DFT results

crystal & symmetry & method & remark & result & lab value \\
\hline
rock salt AgCl & - & RPBE & of the electrons alone, at long wavelengths & refractive index 2.13; optical birefringence 0.000 & refractive index 1.98 (face centered cubic, at 10000 nm) \\
KOH & P2₁/c, monoclinic & vdW-DF-cx & - & lattice constant a 5.589 Å; lattice parameter b 3.949 Å; c lattice constant 7.870 Å; angle β between lattice vectors a and c 110.90 ° & a = 5.947 Å (77 K, neutron powder diffraction, on the paper's own axes) \\